In the lab, YbB6 (Pm-3m) shows a Debye temperature of 450 K (diffraction, x-ray).
Q: What does BEEF-vdW give for YbB6 [Pm-3m, cubic]?
A: The v_L is 6.79 km s⁻¹, the transverse sound speed c_T is 3.82 km s⁻¹ and the Debye characteristic temperature is 534 K.

When Ta (Im-3m) is measured, the longitudinal speed of sound is 4.15 km/s (ultrasonic), the transverse speed of sound is 2.039 km/s (300 K, Hill average of single-crystal elastic constants) and the Debye temperature is 240 K (compiled low-temperature limit).
Q: What does PBEsol give for Ta [Im-3m]?
A: The v_L is 4.20 km s⁻¹, the transverse sound speed c_T is 2.01 km s⁻¹ and the Debye characteristic temperature is 258 K.